Computed values

When InB3As4 (space group P-43m) is calculated with HSE06, the calculated energy band gap is 0.65 eV.
We ran r2SCAN0 on MgAl2SiO6 (space group P-3m1) (+1.5% biaxial strain in the (0001) plane) and found that its calculated energy band gap is 3.87 eV.
When unstrained SnO2 (P42/mnm) is measured, the band gap is 3.6 eV (300 K, optical). When rutile tin dioxide (space group P4_2/mnm) (ε_[100] = -1.5%, uniaxial) is calculated with HSE06, the calculated energy band gap is 2.88 eV.
We ran PBEsol on manganese(II,III) oxide (space group I4_1/amd) (+1% (100) biaxial strain) (remark: not the ground state) and found that its calculated energy band gap is 0.00 eV.
As measured, unstrained AlN (zincblende, F-43m) has a band gap of 5.34 eV. We ran GW (G0W0@PBEsol) on zinc-blende aluminum nitride (+1.5% (111) biaxial strain) and found that its calculated energy band gap is 4.60 eV.
Measurements on Bi2O3 (phase not stated) find a band gap of 2.8 eV (300 K, direct). When bismuth oxide (space group Fd-3m) is calculated with rev-vdW-DF2, the calculated energy band gap is 2.37 eV.
We ran LDA (VWN) on MgVPCl (space group P4/mmm) and found that its calculated energy band gap is 0.00 eV.
As measured, unstrained RuO2 (rutile, P42/mnm) has a band gap of 0 eV (metallic, no gap). When rutile-type ruthenium dioxide (+1.2% (001) biaxial strain) is calculated with LDA, the calculated energy band gap is 0.00 eV.
We ran PBE0 on SnSi2Ge3 (space group I-4m2) (-0.75% (001) biaxial strain) (remark: doubtful: the step to a band edge, which was taken from another method's bands, may not hold here) and found that its calculated energy band gap is 1.46 eV.
We ran PBE0@PBE on Zn3CdMg2Se6 (space group P3m1) and found that its calculated energy band gap is 2.79 eV.
When NbTaC2 (space group P-6m2) is calculated with PBEsol+SOC, the calculated energy band gap is 0.00 eV.
In the lab, AsI3 (R-3) shows a band gap of 2.08 eV (293 K, indirect, optical absorption). We ran PBE0@PBE on arsenic triiodide (space group R-3) and found that its calculated energy band gap is 3.49 eV.
We ran PBE on shandite-type In2Ni3S2 (ε_[0001] = +1.5%, uniaxial) and found that its calculated energy band gap is 0.00 eV.
We ran HSE06@PBE on ordered Hf0.5Zr0.5Se2 (space group P-4m2) and found that its calculated energy band gap is 1.11 eV.
We ran revPBE+D3(BJ) on GaKSTe (space group R3m) and found that its calculated energy band gap is 0.78 eV.
When ZrPtS4 (space group P2/m) (-3% biaxial strain in the (100) plane, other dimensions held) is calculated with HSE06@PBE, the calculated energy band gap is 0.93 eV.